GGA-PBEsol predicts that a (110)-oriented surface of CuHf (Pm3̄m, no. 221) (9.0 Å film) has an avg. NN distance rNN of 2.637 Å, an extent of the slab's atomic coordinates along the surface normal of 6.796 Å and a closest atom–atom distance of 2.625 Å.
DFT-LDA gives orthorhombic SiP a calculated lowest direct bandgap of 1.179 eV. Experiment gives it a band gap of 1.71 eV.
PBE+D3(BJ) predicts that a 2D sheet of ordered In₀.₅Ga₀.₅Se (P3̄m1, no. 164) (2 layers) has a calculated E_gap of 1.1 eV.
DFT-LDA predicts that a (100)-oriented surface of MnLiPO₄ (I4̄, no. 82) (9.7 Å film) has a total magnetic moment per atom of 0.7 μB per atom.
GGA-PBE predicts that GaInO₃ (Cm, no. 8) has an a-axis length of 12.89 Å, a lattice constant b of 3.271 Å and a lattice constant c of 6.133 Å.
r²SCAN gives the (110) surface of rock-salt LaTe (Fm-3m) (11.3 Å film) an avg. NN distance rNN of 3.178 Å, an extent of the slab's atomic coordinates along the surface normal of 9.437 Å and a closest atom–atom distance of 3.080 Å.
HSEsol predicts that a (10-10) film of TiS (about 8 Å thick, with Te for the outermost S) (remark: doubtful: this k-mesh is coarse for a metal) has a WF of 4.1 eV.
GGA-PBEsol gives Cs_Rb in NiZnRb₂Cl₆ (P3̄, no. 147) (1 in 6) (remark: doubtful) a calculated largest Eg near the Fermi energy of 1.949 eV.
PBEsol+D3 gives a (100)-oriented surface of ZnCd₂S₂Se (I4̄m2, no. 119) (4.1 Å film) (remark: doubtful: it includes the strain energy of another functional's geometry) a surface energy σ of 0.6 J/m2.
HSE06@PBE gives a 2D sheet of BiSbI₆ (R3, no. 146) (3 layers) an ionization potential (IP) of 6.5 eV.
GGA-PBEsol predicts that the (11-20) surface of CdZnO2 (R3m) (6.6 Å film) has an E_vac − E_CBM of 4.8 eV.
r²SCAN gives Cd substituting for In in Sc6In2CN (Fm-3m) (1 in 8) a DOS near EF (about ±0.4 eV) of 0.298 states/eV per atom.
PET-OMat-S (machine-learned potential) predicts that a (010)-oriented surface of VNbO₅ (Cm, no. 8) (7.4 Å film) has a surface energy σ of 0.4 J/m2.
WC predicts that ordered Mg₀.₅Cd₀.₅SnO₃ (R3, no. 146) has a calculated E_gap of 1.7 eV.
optB88-vdW gives ZrNb3C4 (R-3m) a DOS near EF (about ±0.4 eV) of 0.338 states/eV per atom.
GGA-PBE gives C14 Laves phase CrBe₂ (remark: doubtful) a ΔEf of -0.2 eV atom⁻¹.
GGA-PBEsol predicts that Pd₂Co₂V₃TiSi₄ (Pm, no. 6) has a mean atomic volume of 13 Å3/atom.
GGA-PBE predicts that the (010) surface of InGaAlAs3 (Imm2) (8.3 Å film) has an ionization potential (IP) of 5.0 eV.
rev-vdW-DF2 predicts that Va_O⁰ (next to 1 Cd, 1 Mg and 2 Sn) in SnCdMg₂O₄ (Pm, no. 6) (32-atom cell, from the pure elements) has a defect formation energy of 3.3 eV.
PBE+D3(BJ) gives a 2D sheet of ordered Mg₀.₅Cd₀.₅ClBr (Cm, no. 8) (1 layer) an avg. NN distance rNN of 2.600 Å, a vertical distance between the top and bottom atoms of 3.179 Å, an a-axis length of 3.814 Å and a lattice constant b of 6.619 Å.
WC predicts that a (110)-oriented surface of anatase TiO₂ (I4₁/amd, no. 141) (6.7 Å film) has an ionization potential (IP) of 6.6 eV. Experimentally, TiO2 (anatase, I41/amd) has an ionisation energy of 7.3 eV (valence band maximum relative to vacuum).
optB86b-vdW predicts that Ge₇C (P3̄m1, no. 164) has a DOS near EF (about ±0.4 eV) of 0.127 states/eV per atom.
GGA-PBEsol predicts that Va_Cs⁰ in AgScCs₂Cl₆ (Fm3̄m, no. 225) (30-atom cell) has an average outward displacement of the defect's nearest neighbors of 0.068 Å and a maximum change in position of a host atom of 0.107 Å.
DFT-LDA gives Pt2Ni3Cu (P2/m) a closest atom–atom distance of 2.508 Å.